Calculated properties

When Al2SSe2 (space group I41md) is calculated with r2SCAN meta-GGA, the effective mass of electrons is 0.41 m_e.
When Cu<sub>5</sub>Ag<sub>3</sub> (space group Cm) is calculated with PET-MAD-S 1.6 (machine-learned potential), the mean atomic volume is 14 A^3/atom.
We ran DFT (PBEsol) on GaPdBa (space group P2<sub>1</sub>/c) and found that its mean atomic volume is 26 A^3/atom.
When Zn<sub>2</sub>PbSrCl<sub>8</sub> (space group I-4) (at the lattice parameters of SrCaZn<sub>2</sub>Cl<sub>8</sub>) is calculated with DFT (PBEsol), the strong optical absorption onset E<sub>onset</sub> at 10 μm⁻¹ is 4.415 eV, the reflectance at 589 nm is 13.14 %, the 589 nm refractive index is 2.137, the imaginary part of the refractive index at 589 nm is 0.000, the 193 nm refractive index is 1.887 and the imaginary part of the refractive index at 193 nm is 0.870.
We ran TASK on MoCl<sub>6</sub> (space group P-31m) and found that its hole eff. mass (directional harmonic avg.) is 2.750 m_e.
When Pt<sub>5</sub>Fe (space group Cmmm) is calculated with DFT (PBEsol), the electronic DOS in a window of about ±0.2 eV centered on the Fermi energy is 1.030 states/eV per atom, the spin polarisation in the vicinity of the Fermi level is -16.13 %, the maximum atom-resolved spin moment is 3.195 μ_B and the orbital moment of the most magnetic element is 0.052 μ_B.
When Pt<sub>3</sub>W (space group P4/mmm) (at the lattice parameters of WNi<sub>3</sub>) is calculated with r2SCAN meta-GGA, the average distance from each atom to its closest neighbor is 2.519 Å and the average of the 12 shortest interatomic distances from the Pt site is 2.567 Å.
When KGeP (space group R3m) is calculated with DFT (PBEsol), the lowest q = 0 optical phonon frequency ν<sub>opt</sub> (minus sign if imaginary) is 96.62 cm⁻¹.
We ran r²SCAN+SOC on AlWO<sub>4</sub> (space group Cmmm) (uniaxial [010] strain of +1.5%, laterally clamped) and found that its electronic DOS in a window of about ±0.2 eV centered on the Fermi energy is 0.175 states/eV per atom.
We ran PBEsol+DMFT on NiAgI<sub>4</sub> (space group C2) and found that its largest persistent d-electron local moment in the paramagnet is 0.456 μ_B, its maximum instantaneous local moment of a d shell is 1.052 μ_B and its mass enhancement m*/m is 1.395.
When C<sub>2</sub>N<sub>2</sub>S (space group Cmce) is calculated with rVV10, the mean atomic volume is 19 A^3/atom. When C2N2S (Pbca) is measured, the volume is 18.88 Å³/atom (diffraction).
We ran optB88-vdW on ZrNi3Ge2Si2 (space group Pm) (remark: doubtful: it includes the strain energy of another functional's geometry) and found that its formation energy is -0.3 eV atom⁻¹.
We ran HSE06 hybrid DFT on Cu<sub>2</sub>PtCo<sub>2</sub>Mn<sub>3</sub> (space group Fmm2) and found that its calculated band gap is 0.0 eV.
When C6H5IN2 (space group P-1) is calculated with rVV10, the formation energy is -0.1 eV atom⁻¹.
When V<sub>2</sub>Lu (space group P6/mmm) is calculated with MACE-MPA-0 (machine-learned potential) (remark: doubtful: it relaxed to a cell whose proportions differ from the given one's by over 8%), the lowest q = 0 optical phonon frequency ν<sub>opt</sub> (minus sign if imaginary) is -90.04 cm⁻¹.
When CaFeN3 (space group Cmcm) is calculated with PET-OMat-S (machine-learned potential), the VRH shear modulus G is 24.60 GPa, the Young's modulus (Voigt–Reuss–Hill average) is 68.11 GPa, the isotropic Poisson ratio (VRH) is 0.385, the longitudinal sound velocity v<sub>l</sub> (polycrystalline) is 5.979 km s⁻¹, the polycrystalline transverse sound velocity is 2.591 km s⁻¹ and the Debye characteristic temperature from elastic data is 375.4 K.